Crystal  Symmetry  Case  Method  Remark  Result  observed
lithium antimonate  R-3  -  PET-OMAD-S+D3(BJ) (machine-learned potential)  -  volume 11 A^3/atom  LiSbO3 (Pnna): volume = 10.78 Å³/atom (diffraction)
Au2ClBr  P4/mmm  -  WC  -  calculated electronic band gap 0.0 eV  -
Pd2GeSi  Pmc21  -  SevenNet-0 (machine-learned potential)  -  volume 16 A^3/atom  -
PdAgAl4  P4/mmm  -  PET-OMat-S (machine-learned potential)  -  elastic constant C44 50.35 GPa  -
SnGeSi2O8  Cmm2  +3.6% uniaxial deformation along [100]  GW (G0W0 from PBE)  -  calculated smallest direct gap 4.404 eV  -
RbCdSb  P4/nmm  (001) biaxial strain, ε = +2.4%  PBE0  -  calculated electronic band gap 0.0 eV  -
Al3Ga3N4As2  P3m1  -  DFT (LDA)  -  volume 14 A^3/atom  -
ZrTaC2  R-3m  -  MS2  -  average DOS within approximately ±0.2 eV of the Fermi level 0.275 states/eV per atom; ⟨v_F⟩ 7.512 10⁵ m/s  -
zinc metagermanate  Ibam  using the ZnSiO3 cell parameters  DFT (PBE)  -  directionally averaged hole effective mass (harmonic mean) 2.051 m_e  -
zinc-blende SiGe  F-43m  at 4 GPa  HSEsol  -  calculated smallest direct gap 2.915 eV  -
TiMo  Cmmm  -  optB88-vdW  -  volume 16 A^3/atom  -
MgSnO2  P4mm  -  rev-vdW-DF2  doubtful  average electron effective mass 0.53 m_e  -
Co4HfZrSi4  Cmmm  (001) biaxial strain, ε = +1.5%  DFT (PBEsol)  doubtful: the k-mesh, or the interpolation on it, may be too coarse  average DOS within approximately ±0.2 eV of the Fermi level 0.528 states/eV per atom  -
KLaHf2O6  Amm2  under 8 GPa pressure, initially orthorhombic Amm2  hybrid DFT (HSE06)  -  calculated smallest direct gap 5.268 eV  -
Sc2InGaO6  P-3m1  +1.5% uniaxial deformation along [11-20]  DFT (PBE)  -  directionally averaged hole effective mass (harmonic mean) 0.675 m_e; strain energy 0.484 meV/atom; uniaxial stress (tension positive) 0.866 GPa  -
wurtzite HgTe  P63mc  -  Stillinger-Weber (force field)  -  B_0 42 GPa  HgTe (cubic ZnS type, F-43m): bulk modulus = 44 GPa (mean cation polyhedral modulus, equals crystal's by symmetry)